Co4 Ga1 Mn2 Sn1 (space group R$\bar{3}$m, rhombohedral) by MACE-MPA-0 (machine-learned potential) → single-crystal elastic constant C44 69.79 GPa, Poisson's ratio (Voigt–Reuss–Hill average) 0.291, speed of sound (longitudinal, polycrystalline) 5.564 km/s, aggregate shear-wave velocity V$_{S}$ 3.019 km/s, θ$_{D}$ from elastic constants 430.4 K
As1 Ga4 Sb3 (space group Amm2, orthorhombic), Amm2 order with 42% unlike pairs by hybrid DFT (HSE06) (remark: doubtful: it includes the strain energy of another functional's geometry) → relative energy E$_{rel}$ (reference: Pmm2 ordering) 7.619 meV/atom
SrTiO3 (space group Amm2) by DFT-LDA → volume per atom 11.5 Å³ per atom; vs measured: SrTiO3 (Pm-3m): volume 11.85 Å³/atom (diffraction)
Mo1 S2 Se2 W1 (space group P$\bar{6}$m2, hexagonal) by optB88-vdW → volume per atom 20.0 Å³ per atom
Co2PI (space group P-6m2) by DFT (PBEsol) → computed band gap 0.00 eV
Heusler LiPd$_{2}$Ga by DFT (r2SCAN) → lowest Γ-point phonon frequency excluding acoustic modes (imaginary reported as negative) 143.2 cm-1
Ga1 In2 N3 (space group P3m1, trigonal), +4.5% shear strain between [1-100] and [0001] by PBE0@PBE → computed direct band gap 1.673 eV
Co2 Ni1 Pt5 Si8 (space group Cm, monoclinic), -1% uniaxial strain along [100] by MACE-MPA-0 (machine-learned potential) → elastic strain energy 0.703 meV/atom, uniaxial stress (tension positive) -1.594 GPa
In2 N5 Sc3 (space group Immm, orthorhombic) by DFT (PBEsol) (remark: doubtful) → total (electronic + ionic) dielectric constant 45.5
Ag6GaSb (space group Pmm2) by optB88-vdW (remark: doubtful: it includes the strain energy of another functional's geometry) → ΔE$_{f}$ 0.05 eV atom⁻¹
As2 La1 Pd2 (space group P4/mmm, tetragonal) by DFT (PBE) (remark: without LO-TO splitting) → highest-frequency Γ mode without LO–TO splitting 196 cm-1
MnNb2O6 (space group P42/mnm), +1.6% uniaxial strain along [110] by DFT (PBEsol) → computed band gap 0.35 eV
tetragonal Ruddlesden-Popper Sr$_{3}$Hf$_{2}$O$_{7}$ by hybrid DFT (HSE06) → computed band gap 5.27 eV
C1 N2 Nb2 W1 (space group Pm, monoclinic) by WC → density of electronic states g(E) within roughly 0.2 eV on either side of the Fermi level 0.192 states/eV per atom
2H-GaP, +2% biaxial strain in the (10-10) plane, other dimensions held by GW (G0W0@PBEsol) → computed band gap 1.89 eV; vs measured: GaP (P63mc): band gap 2.19 eV (nanostructure, film, 10 K, photoluminescence excitation)
Al1 Ga4 P5 (space group Imm2, orthorhombic), -2.4% biaxial strain in the (001) plane by HSE06@PBE → computed band gap 2.05 eV
N2 Sc1 Y1 (space group P4/mmm, tetragonal), -4.5% uniaxial strain along [100], other dimensions held by PET-OMat-S (machine-learned potential) (remark: without LO-TO splitting) → highest-frequency Γ mode without LO–TO splitting 518 cm-1
MgAuP (space group Pnma) by DFT (PBE) → lowest Γ-point phonon frequency excluding acoustic modes (imaginary reported as negative) -33.40 cm-1
B1 Gd1 Rh3 (space group Pm$\bar{3}$m, cubic), +4.5% shear strain between [110] and [001] by MACE-MPA-0 (machine-learned potential) → elastic strain energy 5.120 meV/atom, shear stress 2.402 GPa
rock-salt BiSe, at 2 GPa by GFN1-xTB (tight binding) → volume per atom 25.7 Å³ per atom; vs measured: BiSe (Fm-3m) at ambient pressure: volume 26.87 Å³/atom (diffraction)
paraelectric LiNbO$_{3}$ by DFT (r2SCAN) → volume per atom 10.6 Å³ per atom; vs measured: volume 10.29 Å³/atom (diffraction)
Al1 N1 Ti3 (space group Pm$\bar{3}$m, cubic), +2% uniaxial strain along [110] by DFT (PBEsol) (remark: doubtful) → elastic strain energy 1.738 meV/atom
Sn2GeSi (space group C2/m), +4.5% biaxial strain in the (100) plane, other dimensions held by PET-MAD-S 1.6 (machine-learned potential) → elastic strain energy 42.82 meV/atom, ⟨σ$_{∥}$⟩ (tension positive) 4.973 GPa
CsKCrF6 (space group F-43m) by DFT-LDA (remark: doubtful) → largest single-site spin moment (m$_{max}$) 1.830 μ_B